First-principles data

GFN1-xTB (tight binding) run on MoSSe (P6̄m2), +1% strain along the [0001] axis, no transverse cell relaxation (remark: doubtful: it relaxed to a cell whose proportions differ from the given one's by over 8%) finished: theoretical band-gap energy = 0.52 eV; vs experiment: MoSSe (P3m1): optical gap 1.78 eV (film, 1 layer, 0 K, photoluminescence of the neutral exciton)